Calculated properties

When TlZr2AsSe2 (P-6m2) is calculated with r2SCAN+rVV10, the atomic volume is 24.2 Å³ per atom.
We ran DFT-r2SCAN on Zr<sub>3</sub>O (Imma, orthorhombic) and found that its atomic volume is 18.0 Å³ per atom. Experiment gives Zr3O (R-3c) a volume of 17.83 Å³/atom (diffraction).
When Ba4Hf3O8(O2)2 (C2/c) is calculated with r2SCAN+rVV10, the atomic volume is 14.9 Å³ per atom.
When LaCsSi<sub>4</sub> (P-3m1, trigonal) is calculated with DFT-r2SCAN, the atomic volume is 25.7 Å³ per atom.
When AuNb<sub>2</sub>C (R-3m, rhombohedral) is calculated with DFT-r2SCAN, the atomic volume is 15.0 Å³ per atom.
We ran DFT-r2SCAN on Fe5As4 (I4/m) and found that its atomic volume is 14.7 Å³ per atom.
We ran DFT-r2SCAN on Fe5Al8 (I-43m) and found that its atomic volume is 13.2 Å³ per atom.
We ran DFT-r2SCAN on PtTe (P6<sub>3</sub>/mmc, hexagonal) and found that its atomic volume is 21.9 Å³ per atom. Experiment gives it a volume of 19.93 Å³/atom (diffraction).